{"formula": "cubic perovskite rubidium trifluorozincate", "sg": "Pm-3m", "observed": "RbZnF3 (P63/mmc): volume = 14.50 Å³/atom (diffraction)", "xc": "r²SCAN+D3(BJ)", "cell volume per atom [A^3/atom]": 13.7}
{"formula": "ZrTiO4", "sg": "I-4m2", "case": "(100) surface, 3.9 Å film", "xc": "SevenNet-l3i5+D3(BJ) (machine-learned potential)", "surface formation energy [J/m^2]": 0.79}
{"formula": "AlIn3N4", "sg": "C2/m", "xc": "DFT (PBEsol)", "cell volume per atom [A^3/atom]": 11.5}
{"formula": "ZrHfSi2O8", "sg": "P2", "xc": "DFT (PBEsol)", "average ε∞": 4.058, "long-wavelength refractive index n∞ averaged over polarisation directions": 2.014}
{"formula": "Hg2SiO4", "sg": "Fddd", "xc": "hybrid DFT (HSE06)", "calculated minimum direct band gap [eV]": 2.928}
{"formula": "W2S3Se", "sg": "Pm", "case": "2D sheet, 1-layer", "xc": "PET-MAD-S 1.6+D3(BJ) (machine-learned potential)", "formation energy from the elements [eV per atom]": -0.83}
{"formula": "TiZrC", "sg": "R3m", "case": "(11-20) surface plane, d_slab = 6.4 Å", "xc": "DFT (PBEsol)", "mean nearest-neighbor separation [angstrom]": 2.079, "slab thickness between the outermost nuclei [angstrom]": 4.950, "minimum nearest-neighbour distance [angstrom]": 1.995}
{"formula": "MoSeTe", "sg": "P-6m2", "case": "Bi_{Mo} (next to 6 Se), site fraction 1/8", "xc": "rev-vdW-DF2", "unit-cell parameter a [angstrom]": 3.536, "lattice parameter c [angstrom]": 13.25, "⟨dNN⟩ (dopant site, 6-fold coordination) [angstrom]": 2.805, "ΔV/V (per-atom volumes) [%]": 4.847}
{"formula": "AlGaInN3", "sg": "P3m1", "case": "neutral H_{i}, 24-site supercell, all Δμ = 0 relative to the elemental phases", "xc": "r²SCAN+rVV10", "remark": "doubtful: it includes the strain energy of another functional's geometry", "defect formation energy [eV]": 2.11}
{"formula": "SnGeSi6C8", "sg": "Cm", "xc": "DFT (PBE)", "ΔH_mix relative to SnSi3C4 (R3m) and GeSi3C4 (R3m) [meV atom⁻¹]": 1.263, "orientationally averaged effective hole mass (harmonic average) [m_e]": 0.546}
{"formula": "Mo3SeS5", "case": "2D sheet", "xc": "AM05", "remark": "doubtful: it includes the strain energy of another functional's geometry", "alloy formation energy referenced to the corresponding MoSe2 and MoS2 sheets [meV atom⁻¹]": -0.070}
{"formula": "Al2NiPt", "sg": "Pmmm", "case": "(110) surface plane, d_slab = 6.4 Å", "xc": "LDA (VWN)", "remark": "doubtful: it includes the strain energy of another functional's geometry", "surface formation energy [J/m^2]": 1.61}
{"formula": "Fe2Ni3Al5", "sg": "C2/m", "xc": "DFT (PBE)", "electronic density of states near the Fermi level (within about 0.2 eV) [states/eV per atom]": 0.489}
{"formula": "diamond-cubic Ge", "sg": "Fd-3m", "xc": "hybrid DFT (HSE06)", "calculated energy gap [eV]": 0.26}
{"formula": "NbTiSi4", "sg": "P21/m", "case": "(010) surface plane, d_slab = 3.6 Å", "xc": "DFT (PBEsol)", "mean nearest-neighbor separation [angstrom]": 2.442, "slab thickness between the outermost nuclei [angstrom]": 2.152, "minimum nearest-neighbour distance [angstrom]": 2.356}
{"formula": "InGaY2N4", "sg": "R-3m", "case": "neutral In_{Ga}, 32-site supercell, all Δμ = 0 relative to the elemental phases", "xc": "r²SCAN+D3(BJ)", "remark": "doubtful: it includes the strain energy of another functional's geometry", "defect formation energy [eV]": 0.06}
{"formula": "Al4PAs3", "sg": "Pmm2", "xc": "PET-OMAD-S (machine-learned potential)", "cell volume per atom [A^3/atom]": 22.2}
{"formula": "RbAu (rubidium auride)", "sg": "Pm-3m", "case": "Zn_{Au}, site fraction 1/16", "xc": "RPBE", "remark": "doubtful", "M_tot per cell [Bohr magnetons]": 0.171, "largest single-site spin moment (m_max) [Bohr magnetons]": 0.037}
{"formula": "Nb3HfO8", "sg": "Pmmm", "xc": "DFT (PBEsol)", "remark": "doubtful", "formation energy from the elements [eV per atom]": -2.85}
{"formula": "NbTaAsP", "sg": "Imm2", "case": "(010) surface plane, d_slab = 8.5 Å", "xc": "PW91", "vacuum work function [eV]": 4.65}
{"formula": "ZnCdO2", "sg": "P3m1", "case": "(11-20) surface plane, d_slab = 10.1 Å", "xc": "DFT (r2SCAN)", "surface formation energy [J/m^2]": 0.81}
{"formula": "cinnabar (HgS)", "sg": "P3221", "case": "Al substituting for Hg, 16.7% Al", "xc": "r²SCAN+D3(BJ)", "⟨dNN⟩ (dopant site, 2-fold coordination) [angstrom]": 2.498}
{"formula": "Al4P3As", "sg": "R3m", "case": "Ga substituting for Al (site 3 of 4), 1 in 16", "xc": "PBE+D3(BJ)", "calculated largest energy gap near the Fermi level [eV]": 1.415, "calculated highest occupied to lowest unoccupied eigenvalue gap [eV]": 1.415}
{"formula": "GaAlP2", "sg": "P-4m2", "case": "neutral P vacancy, 32-atom cell, from the pure elements", "xc": "PBEsol+D3(BJ)", "remark": "doubtful: it includes the strain energy of another functional's geometry", "defect formation energy [eV]": 4.10}
{"formula": "HfMoN2", "sg": "P-6m2", "case": "(11-20) surface, 7.3 Å film", "xc": "DFT (PBE)", "electronic density of states near the Fermi level (within about 0.2 eV) [states/eV per atom]": 0.547}
{"formula": "orthorhombic stannous selenide", "sg": "Pnma", "case": "2D sheet, 1-layer", "observed": "SnSe (orthorhombic (GeS-type, Pnma)): electron affinity = 4.03 eV ((100) face, photoemission plus optical absorption)", "xc": "SCAN", "CBM depth below vacuum [eV]": 3.33}
{"formula": "Al2PAs", "sg": "P3m1", "case": "(11-20) surface, 11.8 Å film", "xc": "DFT (PBEsol)", "mean nearest-neighbor separation [angstrom]": 2.369, "slab thickness between the outermost nuclei [angstrom]": 10.48, "minimum nearest-neighbour distance [angstrom]": 2.305}
{"formula": "InGaAl2O6", "sg": "Cm", "xc": "HSEsol", "calculated energy gap [eV]": 4.19}
{"formula": "RuTiO4", "sg": "I41md", "case": "(110) surface plane, d_slab = 9.3 Å", "xc": "DFT (PBEsol)", "electronic density of states near the Fermi level (within about 0.2 eV) [states/eV per atom]": 0.595}
{"formula": "WNbS2Se2", "sg": "Cm", "xc": "optB86b-vdW", "electronic density of states near the Fermi level (within about 0.2 eV) [states/eV per atom]": 0.491}
{"formula": "Zr2Si (dizirconium silicide)", "sg": "I4/mcm", "case": "(100) surface plane, d_slab = 6.6 Å", "xc": "DFT (PBEsol)", "surface formation energy [J/m^2]": 2.64}
{"formula": "Mg2SSe", "sg": "R-3m", "case": "(11-20) surface plane, d_slab = 3.8 Å", "xc": "RPBE", "ionization potential (IP) [eV]": 5.36}